{"formula": "tetragonal NbCrC", "sg": "P4/nmm, No. 129", "xc": "DFT-r2SCAN", "lattice constant a [Å]": 3.116, "lattice constant c [Å]": 7.132, "density [g/cm³]": 7.528, "mean distance to the nearest neighbour [Å]": 2.041}
{"formula": "BiSbCl₆", "case": "ultrathin sheet", "xc": "DFT-PBEsol", "mean distance to the nearest neighbour [Å]": 2.668, "height between the outermost atoms [Å]": 3.084, "lattice constant a [Å]": 6.873, "mean distance from the Cl site to its 2 nearest neighbours [Å]": 2.690}
{"formula": "trigonal GeBi₄Te₇", "sg": "P3̄m1, No. 164", "experiment": "a = 4.36, c = 23.92 Å (powder XRD), density = 7.61 g/cm³ (hexagonal)", "xc": "rev-vdW-DF2", "lattice constant a [Å]": 4.389, "lattice constant c [Å]": 23.99, "density [g/cm³]": 7.476, "mean distance to the nearest neighbour [Å]": 3.083}
{"formula": "K2WO4", "sg": "C2/m", "case": "-0.8% biaxial strain in the (001) plane", "xc": "DFT-PBEsol", "lowest optical phonon at the zone centre (negative if imaginary) [cm⁻¹]": 26.70}
{"formula": "orthorhombic CoFe", "sg": "Cmmm, No. 65", "experiment": "CoFe (phase not stated): band gap = 0 eV (metallic, no gap)", "xc": "DFT-r2SCAN", "calculated band gap [eV]": 0.00}
{"formula": "double perovskite Ba₂ScNbO₆", "xc": "DFT-r2SCAN", "calculated smallest direct gap [eV]": 3.275}
{"formula": "tetragonal AgCuAl₂", "sg": "P4mm, No. 99", "case": "uniaxial [100] strain of +3%", "xc": "DFT-PBEsol", "remark": "doubtful", "energy relative to the unstrained cell [meV/atom]": 2.551}
{"formula": "fluorite-type CoSi₂", "case": "strained +3% in shear between [001] and [110]", "xc": "DFT (LDA)", "lowest optical phonon at the zone centre (negative if imaginary) [cm⁻¹]": 334.8}